Computed values

LiAlO2 in Pna21 by r²SCAN -> modulus of elasticity in shear 63 GPa, E 156 GPa
Rb2NaGaF6 in Fm-3m by r²SCAN -> density 4.27 g cm⁻³, decomposition energy ΔE_d (compound minus competing phases) -64 meV per atom, cohesive energy E_c 4.16 eV per atom
monoclinic Zn2Cs4TeS3 in Cm, monoclinic by r2SCAN+rVV10 -> density 4.34 g cm⁻³, decomposition energy ΔE_d (compound minus competing phases) 17 meV per atom, cohesive energy E_c 3.04 eV per atom
trigonal zirconium diiodide in P-3m1, trigonal by r2SCAN+D3 -> density 6.13 g cm⁻³, decomposition energy ΔE_d (compound minus competing phases) 164 meV per atom, electronic density of states at the Fermi level N(E_F) 0.55 per eV per atom
ZnBeSi2O6 in C222 by r²SCAN -> formation energy -2.72 eV per atom
tetragonal VCs2Cl6 in I4/mmm, tetragonal by r2SCAN+rVV10 -> density 3.41 g cm⁻³, decomposition energy ΔE_d (compound minus competing phases) -64 meV per atom, cohesive energy E_c 3.58 eV per atom
rhombohedral IrHf2I2 in R-3m, rhombohedral by r2SCAN+rVV10 -> cell volume per atom 26.9 Å3/atom
Co2TeSe3 in P21 by r²SCAN -> bulk modulus B_0 79 GPa
hexagonal TiYBSe in P6_3mc, hexagonal by PBE -> net magnetization 0.00 μB/atom
tetragonal HfZnTeO6 in P4_2nm, tetragonal by r2SCANh -> theoretical band-gap energy 4.17 eV
monoclinic lithium nickel oxide in C2/m, monoclinic by r2SCAN+U -> density 4.84 g cm⁻³, decomposition energy ΔE_d (compound minus competing phases) 13 meV per atom; vs experimental value: LiNiO2 (layered, R-3m): density = 4.7 g/cm³
Rb2UHfSe6 in Fm-3m, no spin by r2SCAN+rVV10 -> theoretical E_g (direct) 0.24 eV
monoclinic lead fluoride sulfate in C2/c, monoclinic by r2SCAN+rVV10 -> density 7.11 g cm⁻³, decomposition energy ΔE_d (compound minus competing phases) -2 meV per atom, cohesive energy E_c 4.45 eV per atom; vs experimental value: density = 6.96 g/cm³ (grandreefite, single crystal, calculated from X-ray cell)
calcium oxide by r2SCAN+rVV10 -> theoretical E_g (direct) 4.53 eV; vs experimental value: smallest direct gap = 7.08 eV (assigned to Γ though others put the least direct gap at X, at an unstated temperature)
rhombohedral Mn2CO6S in R3, rhombohedral by r2SCAN+U -> formation energy -1.72 eV per atom
hexagonal technetium mononitride in P6_3/mmc, hexagonal by r²SCAN -> net magnetization 0.00 μB/atom
KTiVO5 in P21/c by r2SCAN+rVV10 -> cell volume per atom 13.8 Å3/atom
NaCrIBr2 in Pnma by r2SCAN+rVV10 -> maximum on-site magnetic moment 3.58 μB, magnetization 0.34 T, energy change from FM to the most stable non-FM ordering 17 meV per magnetic atom
cubic InDy3N in Pm-3m, cubic by r²SCAN -> formation energy -1.19 eV per atom
cubic ZnAu3 in Pm-3m, cubic by r²SCAN -> modulus of elasticity in shear 17 GPa, E 49 GPa
tetragonal PbNi2Ca in P4mm, tetragonal by r²SCAN -> cell volume per atom 19.9 Å3/atom
hexagonal cesium vanadium trichloride in P6_3/mmc, hexagonal by a test of r2SCAN+U+rVV10's magnetic order (no splitting calculated) -> average altermagnetic spin splitting (HSE06) 0.000 eV
orthorhombic MnTiP in Pnma, orthorhombic by r²SCAN -> density 5.73 g cm⁻³, decomposition energy ΔE_d (compound minus competing phases) -90 meV per atom, cohesive energy E_c 4.83 eV per atom, electronic density of states at the Fermi level N(E_F) 0.21 per eV per atom
AgAuIn2Se4 in Pc by r2SCAN+rVV10 -> formation energy -0.43 eV per atom
Sr2Ge3O8 in P-1 by HSE06 -> net magnetization 0.00 μB/atom
IrSiS in P21/c by r2SCAN+rVV10 -> formation energy -0.72 eV per atom
Sc2CoAl4Ge2 in I4/mmm by r²SCAN -> net magnetization 0.00 μB/atom
monoclinic NaClO4·H2O in C2/c, monoclinic by DD-r2SCANH -> theoretical band-gap energy 11.07 eV
cubic AuAgRbCs in F-43m, cubic by PBE-1/2 -> lowest vertical gap relative to E_g with the PBE-1/2 self-energy correction 0.69 eV
LiAgO in I4/mmm, ion: Ag, by: vacancy, directions: 3 by r2SCAN (on a learned potential's structures, which DFT didn't relax again where its forces were small, with any size correction from that potential's own relaxations) -> 3D Ag vacancy migration barrier 0.59 eV
huntite-type terbium iron borate by a test of r2SCAN+U's magnetic order (no splitting calculated) -> average altermagnetic spin splitting (HSE06) 0.000 eV
orthorhombic Rh4B3 in Pnma, orthorhombic by r²SCAN -> theoretical band-gap energy 0.00 eV